Simulation summary

* BiFe2LaO6 (R3), +0.8% equibiaxial strain in (0001): HSE06 calculated band gap 2.47 eV [experiment: unstrained BiFe2LaO6 (orthorhombic perovskite, Pnma): band gap 2.17 eV (ceramic, UV-Vis-NIR diffuse reflectance)]